First-principles data

Na2CaMnAl2(PO4)2(OH)2F4 in P-1
functional: r2SCAN+U
mean Bader effective charge QB of Na: 0.91 e
mean Bader effective charge QB of Ca: 1.68 e
mean Bader effective charge QB of Mn: 1.63 e
mean Bader effective charge QB of Al: 2.62 e
mean Bader effective charge QB of H: 0.62 e
mean Bader effective charge QB of P: 3.88 e

tetragonal CsK2CdH5 in I4/mcm
functional: r2SCAN + spin-orbit coupling
spin splitting of the valence band: 0.00 meV
valence-band spin-splitting coefficient α: 0.00 eV Å
conduction band spin-splitting energy: 0.00 meV
coefficient α of the linear-in-k spin splitting in the conduction band: 0.00 eV Å

monoclinic Ag2SbTeS4 in C2/c
functional: r²SCAN
mean Bader effective charge QB of Ag: 0.50 e
mean Bader effective charge QB of Sb: 1.25 e
mean Bader effective charge QB of Te: 0.77 e
mean Bader effective charge QB of S: -0.76 e

tetragonal MoCo3Al2 in P4/mmm
functional: r²SCAN
calculated bandgap: 0.00 eV

rhombohedral Na3Tl3CaI8 in R-3m
functional: r2SCAN+rVV10
mean Bader effective charge QB of Na: 0.87 e
mean Bader effective charge QB of Tl: 0.60 e
mean Bader effective charge QB of Ca: 1.53 e
mean Bader effective charge QB of I: -0.74 e

triclinic K6InBi3 in P-1
functional: r2SCAN+rVV10
mean Bader effective charge QB of K: 0.73 e
mean Bader effective charge QB of In: 0.16 e
mean Bader effective charge QB of Bi: -1.51 e

Cs6Au2ICl2 in C2/m
functional: r2SCAN+rVV10
NN Cs–Cl separation: 3.46 Å
NN Cs–Au separation: 3.55 Å
NN Cs–I separation: 3.74 Å

hexagonal PtGe (platinum monogermanide) in P63/mmc
functional: r²SCAN
remark: metallic, and in good metals electrons carry most of the heat
K/G: 3.33
longitudinal wave velocity: 4.25 km/s
speed of sound (transverse waves): 1.97 km/s
mean sound velocity vm: 2.22 km/s
Debye temp.: 256 K
minimum lattice thermal conductivity: 0.68 W/mK
measured: PtGe (orthorhombic MnP-type, Pnma): Debye temperature = 274 K (ceramic, calorimetric, low-temperature specific heat fit below 6 K)

TiMn2Pt3 in Cmmm
functional: r²SCAN
free-carrier plasma frequency: 3.79 eV
r.m.s. Fermi speed: 4.15 ×10⁵ m/s
electrical resistivity times electron MFP: 16.0 ×10⁻¹⁶ Ω m²
minimum unscreened plasma frequency: 3.30 eV
maximum plasma energy ħω_p: 4.51 eV
resistivity–mean free path product along the best axis: 12.1 ×10⁻¹⁶ Ω m²

hexagonal Hf5PdSb3 in P63/mcm
functional: r²SCAN
Hf 5d PDOS at EF (states/eV/Hf atom): 0.86
Pd 4d PDOS at EF (states/eV/Pd atom): 0.11
Sb 5s PDOS at EF (states/eV/Sb atom): 0.015
Sb 5p PDOS at EF (states/eV/Sb atom): 0.087

monoclinic InTeAt in P21/c
functional: r2SCAN+rVV10
energy above the convex hull: 0.0 meV/atom
crystal density: 6.19 g cm⁻³
SOC-corrected formation energy: -0.401 eV atom⁻¹

Ce3AgS6 in Cmc21
functional: r²SCAN
net magnetization: 0.00 μB/atom